DFT results

compound; symmetry; case; theory; result; lab value
barium iron sulfide BaFe2S3; Pmc21; -; r²SCAN; average volume per atom 22.5 A^3/atom; BaFe2S3 (Cmcm): volume = 21.70 Å³/atom (diffraction)
LiMg11HgAu5Al6O24; P-1; -; r2SCAN+rVV10; ρ 6.78 g cm⁻³; -
sulvanite Cu3NbTe4; P-43m; -; r2SCANh; computed band gap 1.64 eV; -
norbergite-type Al3BO6; -; temperature: 300, grain: 20; Boltzmann equation in r2SCAN; "average κL at 300 K (BTE, r2SCAN) 15.08 W m⁻¹ K⁻¹; κ_lat along the lowest-conductivity axis (T = 300 K, BTE, r²SCAN) 12.78 W m⁻¹ K⁻¹; ratio of κL in the most conductive direction to that in the least conductive at 300 K (Boltzmann transport, r²SCAN) 1.42; mean fractional phonon linewidth at T = 300 K from r²SCAN Boltzmann transport calculations 0.90 %; Wigner coherence term as a fraction of the total lattice thermal conductivity at 300 K (r2SCAN, Boltzmann transport) 5.82 %; average lattice thermal conductivity at 300 K for a grain size of 20 nm (r2SCAN) 6.1 W m⁻¹ K⁻¹"; -
yttrium sulfide fluoride; P-6m2; temperature: 300, grain: 20; r²SCAN; "lattice thermal conductivity along the most conductive direction at 300 K (BTE, r2SCAN) 7.64 W m⁻¹ K⁻¹; isotropic average of the lattice thermal conductivity tensor at 300 K without isotopic disorder (phonon Boltzmann equation, r2SCAN meta-GGA) 7.40 W m⁻¹ K⁻¹; four-phonon scattering fraction for heat-carrying modes at 300 K from the Boltzmann transport equation with r2SCAN 5.0 %; phonon mean free path at which the normalized cumulative κL reaches 0.5 (BTE with r2SCAN, T = 300 K) 16.6 nm; lattice contribution to the thermal conductivity along a at 300 K (Boltzmann transport, r2SCAN functional) 7.26 W m⁻¹ K⁻¹; lattice contribution to the thermal conductivity along b at 300 K (Boltzmann transport, r2SCAN meta-GGA) 7.26 W m⁻¹ K⁻¹"; -
Pt2SiS6; Pnnm; -; r2SCAN+rVV10; bulk modulus K 118 GPa; -
YPb3 intermetallic; I4/mmm; -; r²SCAN; average volume per atom 29.0 A^3/atom; YPb3 (Pm-3m): volume = 27.89 Å³/atom (diffraction)
ZnGa2SiN4; Pmn21; -; G0W0@r2SCAN (with r2SCAN's spin-orbit coupling added); "smallest direct bandgap in single-shot GW (G₀W₀) with spin–orbit effects 4.49 eV; computed minimum direct gap minus fundamental gap from G0W0 with spin-orbit coupling 0.05 eV"; -
Fe3Cu2Au3 intermetallic; P4/mmm; (110) surface plane; r²SCAN; γ_surf 1.46 J m-2; -
NiSn intermetallic; P63/mmc; (11-20) surface plane, ISPIN = 1; r²SCAN; workfunction 4.57 eV; -
InAlTe2; R3m; (11-20) surface; r²SCAN; γ_surf 0.51 J m-2; -
barium titanium vanadium oxide BaTiV2O6; Cmc21; -; r2SCAN+U; bulk modulus K 102 GPa; -
Fe2Ni3Cu intermetallic; Cmmm; -; r²SCAN; "maximum local magnetic moment 3.05 μB; magnetization 1.41 T; magnitude of the spin polarization at the Fermi level 73 %; energy change from FM to the most stable non-FM ordering 22 meV per magnetic atom"; -
neptunium tetraboride; P4/mbm; -; r²SCAN; "ρ 9.03 g cm⁻³; E_hull (compound itself excluded from the hull) -104 meV per atom; cohesion energy 6.42 eV per atom; total density of states (TDOS) at EF 0.21 per eV per atom"; -
Y3InBi4; Pm-3m; -; r²SCAN; "ρ 7.93 g cm⁻³; E_hull (compound itself excluded from the hull) 100 meV per atom; cohesion energy 3.75 eV per atom; total density of states (TDOS) at EF 0.30 per eV per atom"; -
LaNiBi intermetallic; F-43m; -; r²SCAN; "ρ 8.96 g cm⁻³; E_hull (compound itself excluded from the hull) 115 meV per atom; cohesion energy 4.38 eV per atom"; -
zinc nickel oxide Zn3Ni13O16; P4/mmm; -; r2SCAN+U; "ω_max(Γ) without LO-TO splitting 557 cm⁻¹; relative contribution of the strongest band to the total infrared intensity 51 %; band strength A of the most intense infrared absorption 9356 km/mol per formula unit; total integrated infrared absorption intensity per unit volume 61.55 km/mol per Å³; frequency ω of the phonon with the highest infrared intensity 367 cm⁻¹"; -
MnBeB3; P21/m; (11-1) surface, no spin; r²SCAN; workfunction 5.19 eV; -
cesium silver chloride Cs4AgCl3; Pm-3m; -; r²SCAN; E_form -1.62 eV per atom; -
(SOF3)(BF4); R3m; -; HSE06+D3; average volume per atom 13.2 A^3/atom; -
yttrium palladium oxide YPd3O4; Pm-3n; -; PBEsol; E_form -1.38 eV per atom; -
ruthenium boride RuB3; P-6m2; -; r²SCAN; average volume per atom 8.2 A^3/atom; -
3R-tungsten disulphide; -; temperature: 300; HSE06+D3; "highest principal lattice thermal conductivity at 300 K from the Peierls–Boltzmann equation with the HSE06 hybrid functional 216.04 W m⁻¹ K⁻¹; average isotopically pure lattice thermal conductivity at 300 K (BTE, HSE06) 200.86 W m⁻¹ K⁻¹; fractional four-phonon scattering rate Γ4/Γ_tot of heat-carrying phonons at 300 K from the HSE06 Boltzmann transport equation (BTE) 4.1 %; phonon mean free path at 50% cumulative lattice thermal conductivity at 300 K (BTE, HSE06) 331.8 nm; lattice thermal conductivity along the a axis at 300 K from the Boltzmann transport equation with HSE06 216.04 W m⁻¹ K⁻¹; b-axis lattice thermal conductivity at 300 K (HSE06, phonon BTE) 216.04 W m⁻¹ K⁻¹"; WS2 (P63/mmc): thermal conductivity = 124 W/(m K) (in the basal plane, 295 K)
BaPdP2O7; C2/m; -; r2SCAN+rVV10; net magnetic moment μ 0.00 μB per atom; -